LaAu2Zn2 in I4/mmm | HSE06 | formation energy from the elements -0.59 eV per atom
Ca2MgPAs in #36 | rev-vdW-DF2 (remark: doubtful: it includes the strain energy of another functional's geometry) | formation energy from the elements -1.12 eV per atom
La5YSc2O12 in #1 | PBEsol | formation energy from the elements -3.52 eV per atom
BeO2 in #205 | r²SCAN | formation energy from the elements -1.51 eV per atom
Pt2B in P63/mmc | HSE06 (remark: doubtful: it includes the strain energy of another functional's geometry) | formation energy from the elements -0.27 eV per atom
Sc4AsP2Bi in #10 | PET-MAD-S 1.6 (machine-learned potential) | formation energy from the elements -1.42 eV per atom
LiZr3 in #59 | r²SCAN | formation energy from the elements 0.25 eV per atom
Hf2ZrS2Se4 in #156 | MS1 (remark: doubtful: it includes the strain energy of another functional's geometry) | formation energy from the elements -1.46 eV per atom
CdPb2S3 in #71 | MACE-MPA-0 (machine-learned potential) | formation energy from the elements -0.51 eV per atom
Nb4InSiC2 in P-6m2 | WC (remark: doubtful: it includes the strain energy of another functional's geometry) | formation energy from the elements -0.58 eV per atom
ZrAl2Ge in #139 | MS2 (remark: doubtful: it includes the strain energy of another functional's geometry) | formation energy from the elements -0.52 eV per atom
Ru2GaGe in #225 | r²SCAN | formation energy from the elements -0.30 eV per atom
TlIn4Br5 in #71 | HSE06 | formation energy from the elements -0.78 eV per atom
La2AuCu in #225 | HSE06 | formation energy from the elements -0.47 eV per atom
YNbO4 in #12 | PBEsol | formation energy from the elements -3.20 eV per atom
monoclinic Cu2GeS3 in #9 | HSE06 | formation energy from the elements -0.44 eV per atom [measured: formation enthalpy -213.7 kJ/mol (298 K, EMF with Cu4RbCl3I2 solid electrolyte)]
TiVNb2O8 in #71 | HSE06 | formation energy from the elements -2.84 eV per atom
Ti4PtS5Se5 in #156 | optB88-vdW (remark: doubtful: it includes the strain energy of another functional's geometry) | formation energy from the elements -1.14 eV per atom
Sc2InAl3As6 in Pm | PET-OMat-S (machine-learned potential) | formation energy from the elements -0.49 eV per atom
WPtS2Se2 in #12 | r2SCAN+rVV10 | formation energy from the elements -0.34 eV per atom
CaZrCo2 in #123 | r²SCAN | formation energy from the elements 0.01 eV per atom
LaCo5Al2 in I4/mmm | optB88-vdW (remark: doubtful: it includes the strain energy of another functional's geometry) | formation energy from the elements -0.09 eV per atom
SrAu2P in #119 | PET-OMat-S (machine-learned potential) | formation energy from the elements -0.69 eV per atom
Cr2Tl in #139 | SCAN (remark: doubtful: it includes the strain energy of another functional's geometry) | formation energy from the elements 0.58 eV per atom
TaNb3N4 in #8 | optB88-vdW (remark: doubtful: it includes the strain energy of another functional's geometry) | formation energy from the elements -1.53 eV per atom
Zn5S3Se2 in #8 | r²SCAN | formation energy from the elements -0.93 eV per atom
K2AlH5 in #123 | RPA@r2SCAN | formation energy from the elements -0.32 eV per atom
HgSe in P42/mnm | WC (remark: doubtful: it includes the strain energy of another functional's geometry) | formation energy from the elements -0.18 eV per atom [measured: HgSe (α, F-43m): formation enthalpy -57.011 kJ/mol (298 K)]
Fe4AsP in Imma | PBEsol (remark: not the ground state; doubtful: it relaxed to a cell whose proportions differ from the given one's by over 8%) | formation energy from the elements -0.29 eV per atom
PtCo2Cu3 in #187 | MACE-MPA-0 (machine-learned potential) | formation energy from the elements 0.10 eV per atom
BaAsPN4 in #9 | SCAN (remark: doubtful: it includes the strain energy of another functional's geometry) | formation energy from the elements -0.59 eV per atom
In3Al2As5 in #119 | mBEEF (remark: doubtful: it includes the strain energy of another functional's geometry) | formation energy from the elements -0.45 eV per atom